First-principles data

## HfFe4Al (F-43m), Zr substituting for Hf, 1 in 4
MACE-MPA-0 (machine-learned potential) results
ΔE_sub: 0.07 eV

## geikielite (magnesium titanate) (R-3, No. 148), Mg-site Ca, 1 out of 14
mBEEF results
remark: doubtful: it includes the strain energy of another functional's geometry
ΔE_sub: -0.10 eV

## ordered In0.5Ga0.5S0.5Se0.5 (P3m1, No. 156), freestanding sheet, 2 layers thick
LDA results
CBM depth below vacuum: 5.03 eV

## PdTeI (P42/mmc), Br substituting for Te, 1 in 8
optPBE-vdW results
D(E) averaged from about 0.4 eV below to about 0.4 eV above EF: 0.491 states/eV per atom

## Sr2GeO4 (strontium orthogermanate) (P21/c, No. 14), Ge-site Si, 1 out of 4
LDA results
computed largest spacing between adjacent energy levels near the Fermi level: 3.735 eV
computed energy of the lowest unoccupied state relative to the highest occupied state: 3.735 eV

## Cr2GaSe8V2(1 1 0) slab (Imm2, No. 44), 5.0 Å thin film
PBEsol+DMFT results
largest long-lived d-shell local moment in the paramagnetic state: 3.265 μB
max. instantaneous d moment: 3.519 μB

## AlAsGa3N3 (Pm, No. 6), Ga-site In (site 4 of 6), 1 out of 12
PBEsol results
ΔE_sub: 0.27 eV

## Fe4Pt (I4/m, No. 87), Pt-site Ga, 1 out of 5
r2SCAN results
ΔE_sub: 0.43 eV

## CuAu-type copper indium sulfide
mTASK results
computed largest spacing between adjacent energy levels near the Fermi level: 0.962 eV
computed energy of the lowest unoccupied state relative to the highest occupied state: 0.962 eV
measured: CuInS2 (chalcopyrite): band gap 1.5 eV (direct, rounded value)

## Ca2Al2O5 (dicalcium aluminate) (Ima2, No. 46), Al-site C (4-fold site), 1 out of 8
r2SCAN results
net spin magnetic moment per cell: 1 μB
max. atomic spin moment ms: 0.246 μB

## B-type lutetium oxide(1 0 0) slab, 4.5 Å thin film
HSE06 results
computed electronic band gap: 4.11 eV
measured: bulk Lu2O3 (cubic, Ia-3): band gap 5.8 eV

## MoSi2-type AlCr2, Al-site Be, 20% Be substitution
LDA results
D(E) averaged from about 0.4 eV below to about 0.4 eV above EF: 0.752 states/eV per atom

## VMo2CrN4 (P3m1)
PBEsol results
D(E) averaged from about 0.4 eV below to about 0.4 eV above EF: 0.430 states/eV per atom

## ordered VCl1.5Br1.5 (P-62m, No. 189)
r2SCAN+D3(BJ) results
unit cell dimension a: 6.302 angstrom
length of lattice vector c: 5.992 angstrom

## BaIrIn4 (Pmma)
r2SCAN results
unit cell dimension a: 8.678 angstrom
unit-cell parameter b: 4.432 angstrom
length of lattice vector c: 7.994 angstrom
mass per unit volume: 8.521 g/cm3
average nearest-neighbor distance: 2.875 angstrom
mean nearest-neighbour (NN) distance of indium for a coordination number of 2: 2.813 angstrom
measured: a = 8.642, b = 4.396, c = 7.906 Å (273 K, diffraction, on the paper's own axes)

## K2NiF4-type Ba2O4Zr, Zr-site Sr, 1 out of 5
r2SCAN+rVV10 results
net spin magnetic moment per cell: 2 μB
max. atomic spin moment ms: 0.446 μB

## CoF3Fr (P63/mmc, No. 194), neutral Fr vacancy defect, cell size N_atoms = 30
r2SCAN results
average outward displacement of the defect's nearest neighbors: 0.072 angstrom
largest atomic shift in the host crystal: 0.100 angstrom

## Hf3N4 (hafnium(IV) nitride) (C2/m, No. 12), Hf-site Lu (site 2 of 2), 1 out of 12
HSE06 results
computed largest spacing between adjacent energy levels near the Fermi level: 1.624 eV
computed energy of the lowest unoccupied state relative to the highest occupied state: 0.000 eV
max. atomic spin moment ms: 0.110 μB
measured: undoped Hf3N4 (I-43d): band gap 1.8 eV (at an unstated temperature, by x-ray absorption and emission)

## MgTe (R-3m), neutral F interstitial, 28-atom cell, Mg-rich
r2SCAN+rVV10 results
remark: doubtful: it includes the strain energy of another functional's geometry
formation enthalpy: -3.08 eV

## Cu2HgSnSe4 (Pmn21), Ga substituting for Sn, 1 in 4
HSE06 results
computed largest spacing between adjacent energy levels near the Fermi level: 0.379 eV
computed energy of the lowest unoccupied state relative to the highest occupied state: 0.000 eV
measured: undoped Cu2HgSnSe4 (stannite, I-42m): band gap 0.17 eV (300 K, direct)

## AgBaGeMg2 (I4mm, No. 107), neutral Ge vacancy defect, cell size N_atoms = 25
TPSS results
D(E) averaged from about 0.4 eV below to about 0.4 eV above EF: 0.489 states/eV per atom

## CGe4Si5 (I-4, No. 82)
PET-MAD-S 1.6 (machine-learned potential) results
Hill-averaged shear modulus GH: 65.38 GPa
E_VRH: 159.9 GPa
c11: 170.4 GPa
c12: 52.84 GPa
c13: 64.27 GPa
c33: 161.9 GPa

## MnO2Rb (P-1, No. 2)
r2SCAN+rVV10 results
remark: not the ground state
ΔHf: -2.00 eV atom⁻¹

## CaTiO3 (calcium titanate) (R-3, No. 148), (10-11) face, 13.1 Å thin film
r2SCAN results
CBM depth below vacuum: 1.26 eV